VCrIr$_{3}$Mn$_{3}$ (P$\bar{6}$m2), uniaxial strain ε = +2% along [11$\bar{2}$0] | r²SCAN | atomic volume: 13 Å³/atom
InSbO$_{3}$ (R3m) | PET-OMat-S (machine-learned potential) | atomic volume: 17 Å³/atom
InGaSSe (P3m1), (0001) in-plane biaxial strain of +1.5% | rev-vdW-DF2 | atomic volume: 26 Å³/atom
InAlN$_{2}$ (P$\bar{4}$m2), at p = 6 GPa | PBEsol | atomic volume: 12 Å³/atom
CuAlCl4 (C2) | PBEsol+D3(BJ)-ATM | atomic volume: 22 Å³/atom [observed: CuAlCl4 (Pna21): volume 25.06 Å³/atom (293 K, diffraction)]
Ba$_{2}$PtAgN (P4/mmm) | PBEsol | atomic volume: 25 Å³/atom
CdAg (P4/nmm) | LDA | atomic volume: 18 Å³/atom [observed: CdAg (Pm-3m): volume 18.46 Å³/atom (diffraction)]
NbRhCo$_{4}$ (F$\bar{4}$3m) | HSEsol | atomic volume: 12 Å³/atom
Sc$_{2}$YAl$_{2}$N$_{5}$ (R3m), (0001) in-plane biaxial strain of -1.5% | PBEsol | atomic volume: 10 Å³/atom
PbZnSn$_{2}$Se$_{4}$ (Pmmm) | MACE-MPA-0 (machine-learned potential) | atomic volume: 26 Å³/atom
YNbN$_{2}$ (P6$_{3}$/mmc), (0001) in-plane biaxial strain of +1.5% | PBEsol | atomic volume: 12 Å³/atom
Li$_{2}$TlI$_{3}$ (P$\bar{4}$m2), at p = 4 GPa | r²SCAN | atomic volume: 30 Å³/atom
Zr$_{2}$AgIn (Cmmm) | revTPSS | atomic volume: 20 Å³/atom
BaSrZr$_{2}$O$_{6}$ (P$\bar{6}$m2) | r²SCAN+rVV10 | atomic volume: 15 Å³/atom
NiPdO$_{2}$ (I4$_{1}$22) | r²SCAN | atomic volume: 11 Å³/atom
NbPt (Amm2), uniaxial strain ε = +0.5% along [001] | PBEsol | atomic volume: 16 Å³/atom